orthorhombic AuCdCsS₂ in Cmme, no. 67 / revPBE+D3 / length of lattice vector a: 6.543 Å / unit-cell parameter b: 14.014 Å / lattice constant c: 6.057 Å [experimental value: a = 6.583, b = 14.055, c = 6.037 Å (diffraction, on the paper's own axes)]
monoclinic AsRb₃S₁₁Ta₂ in Cc, no. 9 / AM05 / length of lattice vector a: 14.585 Å / unit-cell parameter b: 13.360 Å / lattice constant c: 9.738 Å / lattice angle β: 97.27 deg
AlB2-type TaB2 in P6/mmm / HSE06+D3 / length of lattice vector a: 3.061 Å / lattice constant c: 3.247 Å [experimental value: a = 3.09, c = 3.24 Å (C32)]
tetragonal BaMn₂P₂ in I4/mmm, no. 139 / DFT (PBE) / length of lattice vector a: 3.946 Å / lattice constant c: 12.840 Å [experimental value: a = 4.038, c = 13.065 Å (ThCr2Si2-type tetragonal, 300 K, powder XRD)]
hcp Zn in P63/mmc / vdW-DF2 (remark: it relaxed far from the starting structure) / length of lattice vector a: 2.678 Å / lattice constant c: 6.318 Å [experimental value: a = 2.665, c = 4.947 Å (hcp, 298 K)]
bowieite (dirhodium trisulfide) / r2SCAN+D4 / length of lattice vector a: 8.480 Å / unit-cell parameter b: 5.985 Å / lattice constant c: 6.141 Å [experimental value: a = 8.462, b = 5.985, c = 6.138 Å (diffraction, on the paper's own axes)]
Zr2InC MAX phase in P63/mmc / BEEF-vdW / length of lattice vector a: 3.368 Å / lattice constant c: 15.157 Å [experimental value: a = 3.34, c = 14.91 Å (MAX phase)]
orthorhombic lanthanum tritelluride (LaTe₃) in Cmcm, no. 63 / HSEsol / length of lattice vector a: 4.388 Å / unit-cell parameter b: 26.309 Å / lattice constant c: 4.361 Å [experimental value: a = 4.392, b = 26.245, c = 4.417 Å (powder XRD, on the paper's own axes)]
C14 Os₂Sc / HSEsol / length of lattice vector a: 5.108 Å / lattice constant c: 8.534 Å [experimental value: a = 5.179, c = 8.484 Å (hexagonal Laves C14, MgZn2-type, 300 K, powder XRD)]
rhombohedral thallium bismuth disulfide (TlBiS₂) in R3̄m, no. 166 / HSE06 hybrid DFT / length of lattice vector a: 4.117 Å / lattice constant c: 22.305 Å [experimental value: a = 4.104, c = 21.872 Å (295 K, diffraction)]
trigonal CaN₂Zn₂ in P3̄m1, no. 164 / RPBE / length of lattice vector a: 3.509 Å / lattice constant c: 6.116 Å [experimental value: a = 3.464, c = 6.01 Å (powder X-ray diffraction)]
orthorhombic CdCsSe₃Tb in Cmcm, no. 63 / optB86b-vdW / length of lattice vector a: 4.254 Å / unit-cell parameter b: 15.815 Å / lattice constant c: 11.072 Å [experimental value: a = 4.261, b = 15.832, c = 11.11 Å (153 K, diffraction, on the paper's own axes)]